Simulation summary

Compound & Space group & System & measured & Method & V/N [Å³/atom] \\
\hline
Sc$_3$AsSeS & Imm2 & -1% (001) biaxial strain & - & r2SCAN meta-GGA & 19.3 \\
Cd$_4$Cu$_2$S$_5$O & C2/m & at p = 2.5 GPa & - & DFT (PBEsol) & 17.2 \\
TiO$_3$ & Cmcm & - & - & DFT-LDA & 9.8 \\
Ba$_2$CuAgSb$_2$ & P$\bar{6}$m2 & +1% uniaxial strain parallel to [11$\bar{2}$0] & - & DFT (PBEsol) & 29.5 \\
Zr$_2$W$_3$TiC$_6$ & P4mm & - & - & DFT (PBEsol) & 10.9 \\
InGeTe$_2$ & P4/mmm & - & - & DFT (PBEsol) & 27.3 \\
V$_9$Re$_4$ & R$\bar{3}$m & - & - & PET-OMat-S (machine-learned potential) & 13.8 \\
Ru$_4$CoPtAl$_6$ & P4/mmm & -0.5% (001) biaxial strain & - & DFT (PBEsol) & 13.0 \\
Y$_2$O$_2$Te & I4/mmm & +2% (110) biaxial strain & - & DFT (PBEsol) & 19.2 \\
Ca2Ag2MnNi7 & Pm & - & - & r2SCAN+rVV10 & 14.1 \\
Fe$_2$Pt$_5$Zn & I4/mmm & without spin polarization & - & r2SCAN+rVV10 & 13.6 \\
SO$_3$ & Ama2 & - & SO3 (Pna21): volume = 14.34 Å³/atom (diffraction) & rev-vdW-DF2 & 13.0 \\
LaIrFeB2 & I-4m2 & - & - & DFT (PBEsol) & 14.4 \\
B-Ta$_2$O$_5$ & - & +2.25% uniaxial strain parallel to [100] & unstrained Ta2O5 (Pmmm): volume = 12.73 Å³/atom (diffraction) & HSE06 hybrid DFT & 12.1 \\
Ba$_2$TaGeO$_6$ & P4/mmm & - & - & DFT (PBEsol) & 13.4 \\
CsErCdTe$_3$ & Cmcm & +0.75% uniaxial strain parallel to [001] & unstrained CsErCdTe3 (Cmcm): volume = 36.59 Å³/atom (293 K, diffraction) & SevenNet-l3i5 (machine-learned potential) & 39.1 \\